Computed values

According to HSE06 hybrid DFT, the (10-10) surface of Na2ThF6 (P321) (5.2 Å film) has a surface energy σ of 0.30 J m-2.
At the r2SCAN meta-GGA level, Ca2Cr3O8 (C2/m) shows a theoretical VBM–CBM gap of 0.00 eV.
At the HSE06 hybrid DFT level, Y₅ScNi₂Zn₄ (No. 12) shows a formation enthalpy of -0.38 eV atom⁻¹.
At the DFT-LDA level, the Ga_Mn defect in MnIn₂GeO₆ (No. 146) (1 in every 4 substituted) (remark: doubtful: it includes the strain energy of another functional's geometry) shows a substitution energy of 0.00 eV.
At the r2SCAN meta-GGA level, the Pt_Hf defect (12-fold site) in Hf₅Te₄ (No. 87) (with 6.67% platinum) shows a unit-cell parameter a of 10.70 angstrom, a lattice constant c of 3.767 angstrom, a ⟨dNN⟩ (dopant site, 12-fold coordination) of 3.079 angstrom and a volumetric strain based on volume per atom of -0.979 %.
At the DFT (PBEsol) level, CdZn₅S₃Se₃ (No. 146) shows a theoretical max. energy gap near EF of 1.155 eV and a theoretical energy gap between occupied and unoccupied states of 1.155 eV.
At the r2SCAN meta-GGA level, MgLa₂Y(110) (No. 99) (d_slab = 7.8 Å) shows an average nearest-neighbor distance of 3.310 angstrom, a geometric slab thickness excluding atomic radii of 5.171 angstrom and a shortest interatomic distance of 3.186 angstrom.
According to r2SCAN meta-GGA, the Be_Ga defect in chalcopyrite CuGaSe₂ (1 in every 10 substituted) has a substitution energy of 0.03 eV.
At the r2SCAN meta-GGA level, the Sb_S defect (site 2 of 3) in wurtz-stannite MgCu₂SiS₄ (1 in every 16 substituted) shows a theoretical max. energy gap near EF of 1.317 eV and a theoretical energy gap between occupied and unoccupied states of 0.169 eV. Measurements on undoped MgCu2SiS4 (Pmn21) find an optical gap of 3.2 eV (at an unstated temperature, by diffuse reflectance).
At the HSE06 hybrid DFT level, PdSeI₂(010) (No. 2) (d_slab = 12.8 Å) shows an electron affinity χ of 5.74 eV.
According to r2SCAN meta-GGA, LaCrFeP₂ (No. 119) has a unit-cell parameter a of 3.751 angstrom and a lattice constant c of 12.03 angstrom.
At the DFT (PBEsol) level, α-Po(311) (d_slab = 8.0 Å) shows a N(E) within ~0.2 eV of EF of 0.374 states/eV per atom.
At the vdW-DF3-opt2 level, ZrTaPtGe₂ (No. 8) shows a formation enthalpy of -0.56 eV atom⁻¹.
At the r2SCAN meta-GGA level, NbCoGe (P63mc) shows a unit-cell parameter a of 4.010 angstrom, a lattice constant c of 6.240 angstrom, a D_calc of 8.578 g cm⁻³, an average nearest-neighbor distance of 2.437 angstrom and a shortest interatomic distance of 2.416 angstrom.
At the PET-OMat-S+D3(BJ) (machine-learned potential) level, La substituting for Ca in Cs2Ca2PAs (P4mm) (1 in 8) shows a substitution energy of 0.42 eV.
According to DFT (PBEsol), the As_P defect (next to 4 In) in In₂AlN₂P (No. 6) (1 in every 4 substituted) has a N(E) within ~0.4 eV of EF of 0.080 states/eV per atom.
According to PET-OMat-S (machine-learned potential), Ru₃Co₂RhAl₆ (No. 65) has a shear sound speed (polycrystalline) of 3.730 km s⁻¹ and a Debye temperature ΘD from the average sound velocity of 525.8 K.
At the DFT (PBEsol) level, AgCu₂Al₂In₂ (No. 38) (remark: doubtful: the cell and its end members may not have kept one structure) shows an AgCu₂Al₄–AgCu₂In₄ mixing energy (I4mm endmembers as reference) of 62.64 meV atom⁻¹.
At the DFT (PBEsol) level, a (10-10) film of LiLaAg2P2 (about 15 Å thick (on the ordered crystal's own axes)) shows a unit-cell parameter a of 4.261 angstrom, a length of lattice vector b of 6.917 angstrom, an average nearest-neighbor distance of 2.577 angstrom and a thickness between the outermost atoms of 13.37 angstrom.
According to SevenNet-l3i5 (machine-learned potential), Ta₅Cr (No. 65) has a formation enthalpy of 0.06 eV atom⁻¹.
At the mBEEF level, KLi₂SbSe₄(100) (No. 121) (d_slab = 10.5 Å) shows a valence band maximum below the vacuum level of 6.29 eV.
At the r2SCAN meta-GGA level, the Se_Te⁰ defect (next to 3 Hg and 1 Zn) in Hg₃Zn₃Se₂Te₄ (No. 8) (36-atom simulation cell) shows a mean radial shift ⟨Δr⟩ of the defect's first neighbours (negative if inward) of -0.123 angstrom and a maximum displacement of a host atom from its unrelaxed position of 0.173 angstrom.
According to r2SCAN meta-GGA, LaScNi₂Ga₂ (No. 164) has a formation enthalpy of -0.63 eV atom⁻¹.
At the PBEsol+DMFT level, the Te_Se defect in orthorhombic perovskite CuSeO₃ (with 12.5% tellurium) shows a largest paramagnetic-state d-shell local moment at long times of 0.892 Bohr magnetons and a maximum instantaneous local moment of a d shell of 0.957 Bohr magnetons.
At the SevenNet-0 (machine-learned potential) level, Cu₈P (No. 139) shows a Voigt–Reuss–Hill shear modulus of 30.95 GPa, a VRH-averaged elastic modulus E of 86.26 GPa, a second-order elastic constant C11 of 190.4 GPa, a second-order elastic constant C12 of 100.3 GPa, a second-order elastic constant C13 of 119.7 GPa and a second-order elastic constant C33 of 157.3 GPa.
According to r2SCAN meta-GGA, Ga substituting for In in YScInAl (P4mm) (1 in 8) has a N(E) within ~0.4 eV of EF of 0.554 states/eV per atom.
At the DFT-LDA level, NbWV₂S₅Te₃ (No. 6) (remark: doubtful) shows a cell volume per atom of 19.6 Å3/atom.
At the HSEsol level, Zr₂Ni₂Sb(100) (No. 127) (d_slab = 10.2 Å) (remark: doubtful: it includes the strain energy of another functional's geometry) shows a surface energy σ of 1.94 J m-2.
At the optB88-vdW level, the (001) surface of KGaSe2 (C2/c) (5.4 Å film) shows a valence band maximum below the vacuum level of 5.09 eV.
According to PET-OMat-S (machine-learned potential), CeOsSi₃ (No. 107) has a cell volume per atom of 17.7 Å3/atom.
At the DFT (PBEsol) level, NaRuO₃ (No. 12) shows a formation enthalpy of -1.26 eV atom⁻¹.
At the rev-vdW-DF2 level, Se substituting for P (site 2 of 2) in Cd2Sn2P3Sb (C2) (1 in 12) (remark: doubtful: it includes the strain energy of another functional's geometry) shows a substitution energy of -0.27 eV.